First-principles data

Task: estimate the the study of a defect (r²SCAN, against HSE06's band edges) result for a nickel-for-aluminum substitution (Ni_Al) in aluminum nitride.
Answer: formation energy of the defect with the Fermi level at mid-gap, under growth conditions that favour it 2.73 eV

Q: What does r2SCAN meta-GGA give for a (100) slab of VEu2O4 [I4/mmm, no. 139]?
A: The ΔE_ads of undissociated CH4 at the r²SCAN level is -0.20 eV.

Task: estimate the r²SCAN+rVV10 result for Cu3SbSe4 [I-42m].
Answer: elongation of the equilibrium crystal shape 1, Wulff shape flatness 1.05, percentage of total facet area from the dominant form in the equilibrium morphology 50 %, weighted surface energy γ̄ (Wulff shape) 0.45 J/m2, formation energy of a 5-nanometer particle -0.137 eV/atom and equilibrium crystal shape (ECS) sphericity Ψ 0.94

Q: What does the study of adsorption in HSE06 (starting from r²SCAN's structures) give for the (001) surface of TmCoB [P4/nmm]?
A: The HSE06-calculated hydrogen adsorption energy ΔE_H is -0.66 eV, the HSE06-calculated nitrogen adsorption energy ΔE_N is -2.52 eV and the E_ads(H) − E_ads(N) (HSE06) is 1.87 eV.

Q: What does r2SCAN meta-GGA give for RhRu4FeTi2B2 [P4/mbm, no. 127]?
A: The net magnetization is 0.00 Bohr magnetons per atom.
When it is measured, the saturation moment per atom is 0.06 μB (5 K, at 7 T).

Q: What does the study of doping limits (r²SCAN+rVV10, against HSE06's band edges) give for HfCuTlS3 [Cmcm, no. 63]?
A: The E_CBM − E_pin for n-type doping is 0.37 eV and the p-type Fermi level limit above E_v is -0.36 eV.

Task: estimate the HSE06 hybrid DFT result for NbLi7O6 [R3, no. 146].
Answer: calculated band gap 5.36 eV

Q: What does r2SCAN meta-GGA give for Sr5Ti2N6 [C2/c]?
A: The volumetric mass density is 4.27 g/cm3, the decomposition energy (negative if stable) is 35 meV per atom and the cohesive energy E_c is 4.89 eV/atom.

Q: What does the study of a defect (r²SCAN, against HSE06's band edges) give for an antimony-for-thorium substitution (Sb_Th) in Mo6Th2SrK2O24 [P-1, no. 2]?
A: The formation energy of the defect with the Fermi level at mid-gap, under growth conditions that favour it is 1.04 eV.

Task: estimate the an optimally tuned hybrid with spin-orbit coupling result for Ba2PtO3 [Immm].
Answer: calculated band gap 1.96 eV

Task: estimate the r2SCAN meta-GGA result for a (110) slab of thortveitite-type scandium pyrogermanate.
Answer: semilocal IP 8.00 eV and semi-local DFT electron affinity (EA) 2.93 eV

Q: What does r2SCAN meta-GGA give for Sr2Ge3 [Cmcm]?
A: The mean E_vac for a set of vacancies is 0.26 eV.

Task: estimate the r2SCAN meta-GGA result for Ta12PdBi3O36 [P1, no. 1].
Answer: formation energy per atom -2.69 eV/atom

Q: What does r2SCAN meta-GGA give for ReO3-type scandium fluoride?
A: The atomic volume is 16.4 Å^3/atom.
Measurements on it find a volume of 16.15 Å³/atom (300 K, diffraction).

Q: What does r2SCAN meta-GGA give for PdCo7Si16 [Fm-3m, no. 225]?
A: The rigidity modulus is 73 GPa and the elastic modulus is 194 GPa.

Task: estimate the HSE06 hybrid DFT result for α-zinc diphosphide.
Answer: calculated band gap 2.15 eV
Experimentally, ZnP2 (P43212) has a band gap of 2.22 eV (roughly, an indirect gap, at 4.2 K, by optical absorption, on a single crystal).

Task: estimate the HSE06 hybrid DFT result for tetragonal germanium dioxide.
Answer: calculated lowest direct bandgap 3.74 eV
In experiments on GeO2 (P42/mnm), the band gap is 4.68 eV (rutile).

Task: estimate the r2SCAN meta-GGA result for TiSrTeO6 [P312, no. 149].
Answer: net magnetization 0.00 Bohr magnetons per atom

Q: What does the study of a defect (r²SCAN, against HSE06's band edges) give for Ag on Cu's site in Cu2ZnSiTeSe3 [Cm]?
A: The formation energy of the defect with the Fermi level at mid-gap, under growth conditions that favour it is 0.37 eV.

Task: estimate the HSE06 hybrid DFT result for B3 magnesium selenide.
Answer: net magnetization 0.00 Bohr magnetons per atom

Task: estimate the r2SCAN meta-GGA result for the (010) surface of Ag2ZnSnS4 [Pc].
Answer: surface energy 0.28 J/m2

Q: What does r2SCAN meta-GGA give for indium triphosphide [R-3m, no. 166]?
A: The atomic volume is 20.4 Å^3/atom.
When it is measured, the volume is 19.79 Å³/atom (diffraction).

Task: estimate the r2SCAN meta-GGA result for the (001) surface of Mo3NiB3 [Cmcm] (no spin).
Answer: work function φ 4.66 eV

Q: What does r2SCAN meta-GGA give for GaNbSi [Cmcm, no. 63]?
A: The incompressibility is 159 GPa.

Task: estimate the r²SCAN+rVV10 result for Zn2Pd2Sr [I4/mmm, no. 139].
Answer: incompressibility 83 GPa

Task: estimate the r2SCAN meta-GGA result for RuSi15C16 [I-43m, no. 217].
Answer: incompressibility 226 GPa

Task: estimate the r2SCAN meta-GGA result for Al4Hf2C5 [P63mc, no. 186].
Answer: weighted surface energy γ̄ (Wulff shape) 1.57 J/m2, percentage of total facet area from the dominant form in the equilibrium morphology 56 %, Wulff shape flatness 1.414, elongation of the equilibrium crystal shape 1, equilibrium crystal shape (ECS) sphericity Ψ 0.83 and formation energy of a 5-nanometer particle -0.354 eV/atom

Task: estimate the r²SCAN+D3 result for SbSe2 [C2/m] (orbitals: Sb Se).
Answer: Sb p-orbital character of the CBM in the freestanding monolayer 57 %, Se s-projected share of the lowest unoccupied states of the isolated monolayer 6 % and Se p-orbital character of the CBM in the freestanding monolayer 31 %

Task: estimate the RPBE result for a (31-2) slab of Bi2Sn5In2 [C2/m, no. 12].
Answer: surface energy 0.16 J/m2

Task: estimate the r2SCAN meta-GGA result for Gd3Al [Pm-3m].
Answer: rigidity modulus 33 GPa and elastic modulus 82 GPa

Task: estimate the r2SCAN meta-GGA result for AgLi3 [Fm-3m, no. 225].
Answer: incompressibility 26 GPa

Task: estimate the HSE06 hybrid DFT result for GaZn2CuTe4 [I-4, no. 82].
Answer: calculated band gap 1.54 eV